Computed values

SnTi₃Te₈ in P4̄ was studied in PBEsol, where its volume equals 27.3 Å^3/atom. Within r2SCAN, AlB₂P₃ in P3m1 (remark: doubtful: the average over energy may be far from the value at the Fermi level itself, and can even change the other way) is found to have an average DOS within approximately ±0.4 eV of the Fermi level of 0.189 states/eV per atom. Within PBE+D3(BJ), InAl₂P₃ in P3m1 (pressure: 8 GPa) is found to have a theoretical min. direct gap of 2.238 eV. Bi₂TiWO₈ in C2 was studied in GW (G0W0@PBE), where its theoretical min. direct gap equals 3.061 eV. Al₄P₃As in Cm (uniaxial [010] strain of -2.4%) was studied in GLLB-SC, where its average electron effective mass equals 0.33 m_0. CuP₂ in P2₁/c ((010) in-plane biaxial strain of +0.5%) was studied in SevenNet-l3i5+D3(BJ) (machine-learned potential), where its volume equals 15.4 Å^3/atom. In the lab, unstrained CuP2 (P21/c) shows a volume of 16.14 Å³/atom (diffraction). Within LDA, Cu in I4/mmm is found to have a volume of 11.0 Å^3/atom. When Cu (Fm-3m) is measured, the volume is 11.58 Å³/atom (diffraction). Hg₃Zn₂S₃Se₂ in R3m was studied in PBEsol, where its formation energy per atom equals -0.38 eV atom⁻¹. Within PBE, CdC₆ in P6/mmm (pressure: 1.5 GPa) is found to have a volume of 15.4 Å^3/atom. Within PBE, Li₂AgAlN₂ in Pmn2₁ (pressure: 12 GPa) (remark: doubtful: the gap is so narrow that the bands may be inverted) is found to have an average electron effective mass of 0.37 m_0. Within r2SCAN, Co2Ni3Si10 in Immm (-3% uniaxial strain along [100]) is found to have a volume of 12.5 Å^3/atom. Within PBEsol, TiSiO₄ in F4̄3m (constrained to the GeSiO₄ lattice) is found to have a theoretical min. direct gap of 4.850 eV. Within r2SCAN, Ba₂ZrSnO₆ in C2/m (constrained to the Pb₂ZrSnO₆ lattice) is found to have an average electron effective mass of 0.40 m_0. PbSnO2Se in P4/mmm was studied in LDA, where its theoretical E_gap equals 0.00 eV. BP in P-6m2 was studied in r²SCAN+rVV10, where its volume equals 16.3 Å^3/atom. In the lab, BP (F-43m) shows a volume of 11.77 Å³/atom (diffraction). Within r2SCAN, AlGaAsP in Pmm2 (+2.4% biaxial strain in the (010) plane, other dimensions held) is found to have an average electron effective mass of 0.29 m_0. AuScSe₂ in P3m1 (constrained to the AuAlSe₂ lattice) was studied in PBE (remark: doubtful: so small a gap may close between the k-points), where its theoretical E_gap equals 0.09 eV. alpha-W was studied in PBEsol, where its compression modulus equals 326 GPa. Measurements on it find a bulk modulus of 311 GPa (bcc, single crystal, 300 K, adiabatic). Within LDA, Pb2ZrTiO6 in P4/mmm is found to have a formation energy per atom of -2.71 eV atom⁻¹. Within r2SCAN, HfTiN₂O in Cm is found to have a theoretical E_gap of 1.87 eV. Within PBE, Au₄Zn in R3̄m ((0001) in-plane biaxial strain of -2.4%) is found to have a volume of 17.0 Å^3/atom. SrCaZr₂O₆ in P4/mmm was studied in rigid-ion Morse (force field) (remark: without LO-TO splitting), where its highest Γ-point phonon frequency equals 920 cm^-1. Within MACE-MPA-0 (machine-learned potential), Ta₃NbC₄ in Cmmm (uniaxial [010] strain of -3%) is found to have a strain energy of 22.71 meV per atom and a tension-positive uniaxial stress of -22.43 GPa. Within MACE-MPA-0 (machine-learned potential), YGa₅N₆ in Cm is found to have a compression modulus of 132 GPa.